formula; symmetry; case; method; remark; result; experiment
Pd8Pb3Si; P-6m2; at a pressure of 4 GPa; GGA-PBEsol; -; mean density of states in a window of roughly ±0.4 eV centred on E_F 0.441 states/eV per atom; -
Ga2Al5As7; C2; (100) plane strained biaxially by +3%; GFN1-xTB (tight binding); -; "strain energy E_s 10.34 meV atom⁻¹; average in-plane stress (tensile positive) 2.376 GPa"; -
Co3Au3Sn2; R3m; -; PET-OMat-S (machine-learned potential); -; mean atomic volume 17.7 A^3/atom; -
ScCu2GaO4; P-3m1; -1.5% biaxial strain in the (0001) plane; MACE-MPA-0 (machine-learned potential); -; lowest ω_opt(Γ) (< 0 if imaginary) 48.25 cm^-1; -
NbSiC2; P3m1; -; GGA-PBEsol; doubtful: the average over energy may be far from the value at the Fermi level itself, and can even change the other way; mean density of states in a window of roughly ±0.4 eV centred on E_F 0.325 states/eV per atom; -
SnSb2Te4; R-3m; -; rev-vdW-DF2; -; mean atomic volume 32.6 A^3/atom; volume = 31.94 Å³/atom (diffraction)
Ga2TeSe; -; sheet; PBEsol+D3(BJ); without LO-TO splitting; ω_max(Γ) 304 cm^-1; -
GdCuW2O8; P-1; -; PBE+U; -; heat of formation -2.37 eV atom⁻¹; -
CuAlSiSe4; I-4; -; PET-OMat-S (machine-learned potential); -; "Voigt–Reuss–Hill shear modulus 27.36 GPa; Hill-averaged Young's modulus 67.17 GPa; elastic stiffness c11 63.35 GPa; elastic stiffness c12 28.09 GPa; elastic stiffness c13 30.03 GPa; elastic stiffness c33 66.93 GPa"; -
rock-salt magnesium sulfide; Fm-3m; applied [001]–[110] shear of +1.8%; GGA-PBE; -; "m_h* (harmonic average over directions) 0.525 m0; strain energy E_s 0.976 meV atom⁻¹; shearing stress (τ) 0.971 GPa"; -
InGaAs2; P3m1; (11-20) biaxial strain, ε_∥ = +1.5%, ε_⊥ = 0; PET-OMat-S+D3(BJ) (machine-learned potential); without LO-TO splitting; ω_max(Γ) 230 cm^-1; -
Hf2PdPtGeSi; Pmm2; -; GW (G₀W₀@PBE); -; calculated E_g^dir 1.196 eV; -
InLiO; P4/mmm; (001) plane strained biaxially by +0.5%; GGA-PBEsol; -; "mean density of states in a window of roughly ±0.2 eV centred on E_F 0.156 states/eV per atom; strain energy E_s 0.167 meV atom⁻¹; average in-plane stress (tensile positive) 0.772 GPa"; -
PtNiS2; Pmmm; -; PBEsol+SOC; -; mean density of states in a window of roughly ±0.2 eV centred on E_F 0.194 states/eV per atom; -
PtSSe; -; two-dimensional crystal, in-plane strain: -0.8%, biaxial; rev-vdW-DF2; -; "strain energy E_s 1.491 meV atom⁻¹; average in-plane stress (tensile positive) -0.801 N/m"; -
Zr2CO; R-3m; -; LDA; -; mean density of states in a window of roughly ±0.4 eV centred on E_F 0.299 states/eV per atom; -